Ga3AlN4 (Pm) was studied in r2SCAN meta-GGA, where its computed minimum direct energy gap equals 2.89 eV. When Ga3AlN4 (alloy, P63mc) is measured, the band gap is 3.95 eV (film, 106 nm, 300 K, spectroscopic ellipsometry).
SrP2 (P21/c) was studied in r2SCAN meta-GGA, where its computed minimum direct energy gap equals 1.28 eV. Measurements on SrP2 (P21/c) find a smallest direct gap of 1.5 eV (UV-vis spectroscopy).
C7H6N4Zn (C2/c) was studied in r2SCAN+rVV10, where its computed minimum direct energy gap equals 4.38 eV.
C<sub>4</sub>N<sub>6</sub> (#64) was studied in r2SCAN+rVV10, where its computed minimum direct energy gap equals 1.61 eV.